Simulation summary

| Formula | Space group | Case | Functional | Remark | Result | experiment |
|---|---|---|---|---|---|---|
| orthorhombic lanthanum lutetium oxide | - | - | DFT (PBEsol) | - | hole effective mass (harmonic mean over directions) 1.033 m0 | - |
| LuScO₃ | R-3c, #167 | - | DFT (PBE) | - | hole effective mass (harmonic mean over directions) 0.812 m0 | - |
| GeSi₁₃ | R3m, #160 | biaxial ε∥ = -1%, (0001) plane | DFT (PBE) | - | hole effective mass (harmonic mean over directions) 0.225 m0; strain-induced change in total energy 2.692 meV/atom; average in-plane normal stress (+ tensile, − compressive) -2.126 GPa | - |
| BaPbZr2O6 | Pmm2 | - | r²SCAN+rVV10 | doubtful | hole effective mass (harmonic mean over directions) 1.749 m0 | - |
| molybdenum disulfide | - | two-dimensional structure, uniaxially strained by -1.5% along a shortest lattice vector | DFT (PBE) | - | hole effective mass (harmonic mean over directions) 0.583 m0; strain-induced change in total energy 2.840 meV/atom; σ2D (uniaxial, tensile positive) -1.974 N/m | - |
| NbTaLi₂O₆ | R3, #146 | biaxial ε∥ = +2%, (0001) plane | DFT (PBEsol) | doubtful | hole effective mass (harmonic mean over directions) 2.010 m0 | - |
| TiZr₃O₆S₂ | Pm, #6 | - | DFT (PBE) | doubtful | hole effective mass (harmonic mean over directions) 0.869 m0 | - |
| Al₂YSc₂N₅ | C2/m, #12 | - | rev-vdW-DF2 | - | hole effective mass (harmonic mean over directions) 0.416 m0 | - |
| delafossite CuAlO2 | R-3m | -1.6% biaxial strain in the (0001) plane | r2SCAN meta-GGA | doubtful | hole effective mass (harmonic mean over directions) 1.959 m0 | unstrained CuAlO2 (delafossite 3R, R-3m): hole mass 0.6 m_e (single crystal, in the basal plane, 300 K, ARPES) |
| HfZrBr8 | P2 | - | optB88-vdW | doubtful | hole effective mass (harmonic mean over directions) 1.283 m0 | - |
| ordered Ga₀.₇₅Al₀.₂₅N | P3m1, #156 | (0001)-plane biaxial strain: +1%, cell clamped out of plane | DFT-LDA | - | hole effective mass (harmonic mean over directions) 0.506 m0; strain-induced change in total energy 3.253 meV/atom; average in-plane normal stress (+ tensile, − compressive) 4.906 GPa | - |
| ordered HfS₁.₇₅Se₀.₂₅ | P3m1, #156 | - | r²SCAN+rVV10 | - | hole effective mass (harmonic mean over directions) 0.733 m0 | - |
| Cs₄HFBr₂ | Cmmm, #65 | (010)-plane biaxial strain: -3.6%, cell clamped out of plane | DFT (PBE) | doubtful | hole effective mass (harmonic mean over directions) 5.646 m0 | - |
| Sn3GeS8 | - | sheet, +2% uniaxial strain along a shortest lattice vector | r2SCAN meta-GGA | doubtful | hole effective mass (harmonic mean over directions) 0.598 m0 | - |
| ordered W₀.₅Mo₀.₅S₂ | - | two-dimensional structure, in-plane εxx = εyy = +1% | GFN1-xTB (tight binding) | - | hole effective mass (harmonic mean over directions) 1.075 m0; strain-induced change in total energy 2.296 meV/atom; average in-plane stress σ2D (+ tensile, − compressive) 1.184 N/m | - |
| alpha-tin monosulfide | - | - | revPBE | - | hole effective mass (harmonic mean over directions) 0.289 m0 | hole mass 0.95 m_e (orthorhombic, density-of-states) |
| HgCdBa₂Se₄ | Pmn2₁, #31 | - | DFT (PBEsol) | - | hole effective mass (harmonic mean over directions) 1.231 m0 | - |
| Ti₃SrBa₂O₉ | Cmmm, #65 | ε_[001] = -2.25%, uniaxial | DFT (PBE) | doubtful | hole effective mass (harmonic mean over directions) 1.199 m0 | - |
| Ga₃InCu₄O₈ | P-3m1, #164 | applied [11-20]–[0001] shear of +2.25% | DFT (PBEsol) | doubtful | hole effective mass (harmonic mean over directions) 3.189 m0 | - |
| BaSrIn2O5 | Cc | +1.5% uniaxial strain along [100], other dimensions held | r2SCAN meta-GGA | doubtful | hole effective mass (harmonic mean over directions) 0.721 m0 | - |
| H₂Hg₂SiO₅ | Imm2, #44 | - | r2SCAN meta-GGA | - | hole effective mass (harmonic mean over directions) 1.899 m0 | - |
| NbInCs₄Br₁₂ | R-3m, #166 | ε_[11-20] = +1.6%, uniaxial | DFT (PBE) | doubtful | hole effective mass (harmonic mean over directions) 2.210 m0 | - |
| PbHfSr₂O₆ | Fm-3m, #225 | - | DFT (PBE) | doubtful | hole effective mass (harmonic mean over directions) 1.293 m0 | - |
| beta-Zr₂N₂S | - | applied [1-100]–[11-20] shear of +1.5% | DFT (PBEsol) | - | hole effective mass (harmonic mean over directions) 0.448 m0 | - |